{"formula": "Ca2Na2SeTeF2", "sg": "P4mm", "xc": "LDA", "formation energy per atom [eV atom⁻¹]": -2.30}
{"formula": "Zr₅VC₂N₄", "sg": "P6̄m2, hexagonal", "xc": "PBEsol", "minimum optical phonon frequency ω_min at the Γ point (imaginary modes negative) [cm^-1]": 70.39, "300 K lattice-scattering resistivity in the basal plane [μΩ·cm]": 30.17, "ρph(300 K) along c [μΩ·cm]": 51.74, "λe-ph": 0.302, "mean free path le of conduction electrons at room temperature [nm]": 7.661}
{"formula": "BeZnSe₂", "sg": "R3m, rhombohedral", "case": "+2% uniaxial deformation along [0001]", "xc": "HSE06", "calculated smallest direct gap [eV]": 3.233}
{"formula": "CsCuSe", "sg": "Cmcm, orthorhombic", "xc": "r2SCAN", "atomic volume [Å³/atom]": 41.0}
{"formula": "RbAgZnS₂", "sg": "C2/c, monoclinic", "experiment": "RbAgZnS2 (alloy, I4/mmm): band gap 2.05 eV (UV-vis diffuse reflectance)", "xc": "HSE06", "calculated bandgap [eV]": 2.20}
{"formula": "Zr8Co2NiPt", "sg": "P422", "xc": "HSE06", "bulk modulus B0 [GPa]": 118}
{"formula": "wolframite-type GaTaO₄", "case": "+1% uniaxial deformation along [100]", "xc": "r²SCAN+D3(BJ)", "calculated smallest direct gap [eV]": 4.294}
{"formula": "LiCu₃", "sg": "Pm3̄m, cubic", "xc": "WC", "remark": "doubtful", "mean carrier speed at the Fermi energy [10⁵ m/s]": 7.434}
{"formula": "hcp Ti", "experiment": "resistivity 45.35 μΩ cm (single crystal, in the basal plane, 273 K), resistivity 48 μΩ cm (hexagonal, single crystal, along c, 298 K), electron–phonon coupling constant 0.38 (empirical, from tunnelling, Tc and specific heat)", "xc": "PBEsol", "300 K lattice-scattering resistivity in the basal plane [μΩ·cm]": 52.15, "ρph(300 K) along c [μΩ·cm]": 49.93, "λe-ph": 0.637, "mean free path le of conduction electrons at room temperature [nm]": 2.534}
{"formula": "V", "sg": "Fddd, orthorhombic", "xc": "LDA (VWN)", "density of states within about 0.2 eV of the Fermi energy [states/eV per atom]": 1.334, "mean carrier speed at the Fermi energy [10⁵ m/s]": 3.964}
{"formula": "ordered AlP₀.₇₅As₀.₂₅", "sg": "P4̄m2, tetragonal", "xc": "PBEsol", "bulk modulus B0 [GPa]": 83}
{"formula": "ordered Sn₁.₅Ge₀.₅O₃", "sg": "R3, rhombohedral", "xc": "rVV10", "formation energy per atom [eV atom⁻¹]": -1.56}